Calculated properties

Y6Bi17TcO36 in P1 by r2SCAN meta-GGA → formation energy -1.86 eV/atom
Y<sub>4</sub>Mo<sub>4</sub>O<sub>11</sub> in Pbam, orthorhombic by r²SCAN+U → energy of a vacancy of O in a face 4.79 eV
TaNb<sub>2</sub>Te<sub>6</sub> in C2/m, monoclinic by r²SCAN+D4 → bulk modulus 38 GPa
CsErFeSe<sub>3</sub> in Cmcm, orthorhombic by r2SCAN meta-GGA → density 5.48 g/cm³, energy above competing phases 28 meV/atom
A15 Nb<sub>3</sub>Os in Pm-3n, cubic by r2SCAN meta-GGA → density 11.43 g/cm³, energy above competing phases -60 meV/atom, cohesive energy 7.16 eV/atom, states at Fermi level 0.65 per eV per atom; vs lab value: density = 11.59 g/cm³
hexagonal HgMoN2 in P63mc, #186 by r²SCAN+rVV10 → volume 12.3 Å³/atom
LuInO<sub>3</sub> in P6<sub>3</sub>cm, hexagonal by the study of doping limits (r²SCAN, against HSE06's band edges) → n-type doping limit below the conduction-band bottom -1.05 eV, p-type doping limit above the valence-band top 0.94 eV
ZrRuSi in P-62m, hexagonal by r2SCAN meta-GGA → volume 15.9 Å³/atom; vs lab value: volume = 15.78 Å³/atom (diffraction)
MnAl<sub>2</sub>Si(111) surface in P4<sub>2</sub>/mnm, tetragonal, slab: large by RPBE → adsorption energy of O by RPBE -1.46 eV
Cu<sub>8</sub>Ga<sub>7</sub>MoO<sub>16</sub> in P1, triclinic by r²SCANh → volume 11.7 Å³/atom
PtTe<sub>5</sub> in P2/m, monoclinic by r²SCAN+rVV10 → bulk modulus 41 GPa
Al<sub>6</sub>Ge<sub>5</sub> in R-3c, rhombohedral by r²SCAN+rVV10 → bulk modulus 76 GPa
DyRh2Ge2 in I4/mmm by r2SCAN meta-GGA (remark: 4f levels left out) → calculated band gap 0.00 eV
Rb<sub>16</sub>K<sub>7</sub>SrRh<sub>8</sub>Cl<sub>48</sub> in Cm, monoclinic by r2SCAN meta-GGA → formation energy -1.74 eV/atom
BaSr<sub>2</sub>Y<sub>2</sub>Cu<sub>2</sub>PtO<sub>10</sub> in Cm, monoclinic by r²SCAN+rVV10 → net magnetic moment 0.00 μB/atom
Ti<sub>5</sub>O<sub>2</sub> in C2/c, monoclinic, point defect B<sub>i</sub> by r2SCAN meta-GGA → binding energy of one added B atom 0.34 eV, volume that one added B atom takes up 6.6 Å³, change of the cell's net moment with one B atom added 0.00 μB